[PET-OMat-S (machine-learned potential)] orthorhombic Pb₂Ga₂ZrSr (Amm2) (remark: without LO-TO splitting): highest-frequency Γ mode without LO–TO splitting = 176 cm-1
[DFT-r2SCAN] cubic NiFeO₂ (Fd3̄m) (remark: not the ground state; doubtful: it includes the strain energy of another functional's geometry): total-energy difference E − E(ordered R3̄m) = 3.858 meV per atom
[DFT-PBE] monoclinic Pb₂Si₂CGe₃ (Pm) (remark: doubtful: it includes the strain energy of another functional's geometry): formation enthalpy = 0.42 eV/atom
[MACE-MPA-0+D3(BJ) (machine-learned potential)] Sc2O3 (P-3m1) (remark: without LO-TO splitting): highest-frequency Γ mode without LO–TO splitting = 548 cm-1; vs observed: Sc2O3 (Ia-3): highest zone-centre phonon = 669 cm⁻¹ (powder, Raman)
[DFT-PBE] orthorhombic Ni₃Pt₃CoFe (Pmm2): volume = 13.0 A^3/atom
[DFT (LDA)] trigonal Ge₂InGaS₅ (P3m1): formation enthalpy = -0.53 eV/atom
[DFT-PBEsol] monoclinic Al₂Mg₃N₄ (C2/c): static relative permittivity = 15.6
[DFT-PBEsol] C (Fd-3m), -1% biaxial strain in the (111) plane: elastic strain energy = 4.739 meV per atom, average in-plane normal stress (+ tensile, − compressive) = -13.35 GPa
[DFT-PBE] Cs2RbCl3 (I4/mmm): formation enthalpy = -2.00 eV/atom
[DFT-PBE] monoclinic Mo₃WN₄ (C2/m), [100]–[010] shear strain: +6.75%: electronic density of states near the Fermi level (within about 0.2 eV) = 0.475 states/eV per atom, elastic strain energy = 36.85 meV per atom, tangential stress = 17.04 GPa
[DFT-HSE06] tausonite (strontium titanium trioxide): calculated smallest valence-to-conduction band gap at the same k-point = 3.512 eV; vs observed: smallest direct gap = 3.75 eV (cubic perovskite, Γ-Γ)
[rev-vdW-DF2] rhombohedral bismuth sulphide (Bi₂S₃) (R3̄m), (0001)-plane biaxial strain: +1.5%: volume = 26.4 A^3/atom; vs observed: unstrained Bi2S3 (Pnma): volume = 24.91 Å³/atom (diffraction)